| compound | symmetry | functional | result | lab value |
|---|---|---|---|---|
| K6YbI8 | Fm-3m, cubic | r2SCAN+rVV10 | V_zz at the K nucleus 0.50 ×10²¹ V/m²; asymmetry parameter of the electric field gradient at K 0.59; K quadrupolar coupling magnitude 0.730 MHz; position of the highest-frequency peak in the potassium NQR spectrum 0.386 MHz; V_zz at the Yb nucleus 0.00 ×10²¹ V/m² | - |
| Pd13Ga2 | P-1, triclinic | r2SCAN | V_zz at the Ga nucleus -3.04 ×10²¹ V/m²; asymmetry parameter of the electric field gradient at Ga 0.14; Ga quadrupolar coupling magnitude 12.6 MHz; position of the highest-frequency peak in the gallium NQR spectrum 6.31 MHz | - |
| RuNb4S8 | P63/mmc | r2SCAN | V_zz at the Ru nucleus 7.29 ×10²¹ V/m²; asymmetry parameter of the electric field gradient at Ru 0.00; Ru quadrupolar coupling magnitude 81.1 MHz; position of the highest-frequency peak in the ruthenium NQR spectrum 24.3 MHz | - |
| Cr6CN3 | R3, rhombohedral | r2SCAN | density of states at the Fermi energy 0.42 per eV per atom | - |
| Rb2MnI2Br4 | I4/mmm, tetragonal | r2SCAN+U+rVV10 | theoretical bandgap 0.00 eV | - |
| Cs3(B12H12)Cl | R-3m, rhombohedral | r2SCAN | Cl quadrupolar coupling magnitude 0.611 MHz; position of the highest-frequency peak in the chlorine NQR spectrum 0.306 MHz | - |
| Ti12CuSn3 | Pmmm, orthorhombic | r2SCAN | mean Bader charge on titanium atoms 0.60 e; mean Bader charge on copper atoms -1.83 e; mean Bader charge on tin atoms -1.81 e | - |
| Ba2NiSb2 | Ibam, orthorhombic | r2SCAN+rVV10 | Ni quadrupolar coupling magnitude 8.57 MHz; position of the highest-frequency peak in the nickel NQR spectrum 4.83 MHz; V_zz at the Sb nucleus -7.58 ×10²¹ V/m²; asymmetry parameter of the electric field gradient at Sb 0.09; Sb quadrupolar coupling magnitude 99.6 MHz; position of the highest-frequency peak in the antimony NQR spectrum 29.8 MHz | - |
| Sr4Ta2O9 | P-3c1, trigonal | r2SCAN | formation enthalpy -3.23 eV per atom | - |
| Zn2As2O7 (zinc pyroarsenate) | C2/c, monoclinic | r2SCAN | V/N 12.2 Å^3/atom | volume 12.13 Å³/atom (240 K, diffraction) |
| Ti7Bi2 | P-62m, hexagonal | r2SCAN | Ti 3d partial density of states at the Fermi level per eV per Ti atom 0.90; Bi 6s partial density of states at the Fermi level per eV per Bi atom 0.003; Bi 6p partial density of states at the Fermi level per eV per Bi atom 0.073 | - |
| C6H12N2S2 | P2_1/c, monoclinic | r2SCAN+rVV10 | formation enthalpy -0.10 eV per atom | - |
| NiRh2B | Pnma, orthorhombic | r2SCAN | bare plasma frequency ω_pl 3.42 eV; Fermi velocity v_F (rms) 2.89 ×10⁵ m/s; electrical resistivity times electron MFP 15.1 ×10⁻¹⁶ Ω m²; minimum plasma frequency 3.36 eV; max. plasma freq. 3.52 eV; ρ × λ (best axis) 12.8 ×10⁻¹⁶ Ω m² | - |
| GdRh4Cd | F-43m, cubic | r2SCAN | formation enthalpy -0.42 eV per atom | - |
| Ag2HgICl3 | Cm | r2SCAN+rVV10 | electron effective mass for density of states calculations 0.41 m_e; effective conduction band density of states (300 K) 6.7e+18 per cm³; energy distance from the lowest conduction band to the next 1.80 eV; valence-band hole effective mass 1.9 m_e; density-of-states mass m_d* for holes 4.9 m_e; effective density of states in the valence band at room temperature 2.7e+20 per cm³ | - |
| Mg3Pt2In | Cmmm, orthorhombic | r2SCAN | hyperbolic bandwidth 0.00 eV; mean imaginary dielectric constant ε₂ due to interband transitions at wavelengths of 800 to 2500 nm 44 | - |
| Ca2SnN | Cmcm, orthorhombic | r2SCAN | density of states at the Fermi energy 0.16 per eV per atom | - |
| Ba2MnI6 | P2_1/c, monoclinic | r2SCAN+U+rVV10 | theoretical bandgap 3.42 eV | - |
| RbCe2AgSe4 | Cmcm, orthorhombic | r2SCAN+rVV10 | electron occupation of the 4p subshell per rubidium atom 6.0; normalized first moment of the occupied Rb 4p projected density of states about the VBM -11.24 eV; electron occupation of the 4d subshell per silver atom 9.8; normalized first moment of the occupied Ag 4d projected density of states about the VBM -4.50 eV; electron occupation of the 5d subshell per cerium atom 1.8; electron occupation of the 4f subshell per cerium atom 1.2 | - |
| Tl2ZnBr3Cl | P21/m | r2SCAN+rVV10 shifted to the HSE06 gap | direct absorption edge (α = 1 μm⁻¹) 4.33 eV; theoretical onset–gap separation (E_onset − E_gap) 0.17 eV; direct absorption edge (α = 10 μm⁻¹) 4.74 eV; linear absorption coefficient (direct transitions, 589 nm) 0.00 per μm; limiting efficiency of a 0.5-micrometre-thick solar cell based on the direct absorption spectrum 0.0 % | - |
| CaCrIrO6 | P-31c, trigonal | r2SCAN | average electron effective mass 3.30 m_e | - |
| Mn3Al | Pmmm, orthorhombic | r2SCAN | ε_2^inter(3 eV) 16; ε_2^inter(5 eV) 7.3 | - |
| MgZr2In3 | Cmmm, orthorhombic | r2SCAN | wavelength of the reflectance dip 620 nm; dip reflectance 48 % | - |
| Mg2Pd8In | C2/m | r2SCAN | ρλ product along the least favorable axis 25.1 ×10⁻¹⁶ Ω m² | - |